Computed values

Crystal; Symmetry; Case; Method; Remark; Result; experiment
magnesium lanthanum scandium oxide (MgLaScO4); I4mm, No. 107; -; SCAN; doubtful; hole mass (harmonic mean over directions) 2.873 m_e; -
cubic hafnium dioxide; Fm-3m, No. 225; -; GW (G0W0@PBE); -; calculated smallest direct gap 5.515 eV; HfO2 (monoclinic, P21/c): smallest direct gap = 5.61 eV (powder, 300 K, diffuse reflectance)
rhombohedral barium titanium oxide; -; -; PBE0; -; calculated smallest direct gap 4.870 eV; BaTiO3 (tetragonal, P4mm): smallest direct gap = 3.13 eV (single crystal, 298 K, from k^2 extrapolation, optical absorption edge)
tungsten(IV) selenide; -; sheet, lattice fixed to that of WS2; GGA-PBE; -; electron affinity 3.5 eV; -
SnSiO4; P321, No. 150; -; HSE06@PBE; -; calculated band gap 4.1 eV; -
Si5Ge11; P3m1, No. 156; -; HSE06 hybrid DFT; -; calculated band gap 0.8 eV; -
Al7N2P3As2; Imm2, No. 44; -; PET-OMat-S (machine-learned potential); -; "shear modulus (Hill average) 51.61 GPa; Young's modulus (Hill average) 130.8 GPa; Poisson's ratio (Hill average) 0.267; Vickers hardness (empirical estimate) 7.793 GPa; longitudinal speed of sound in a polycrystal 7.309 km/s; transverse speed of sound in a polycrystal 4.120 km/s"; -
MnGe3Se3Te; P4/mmm, No. 123; -; GGA-PBEsol; not the ground state; calculated band gap 0.0 eV; -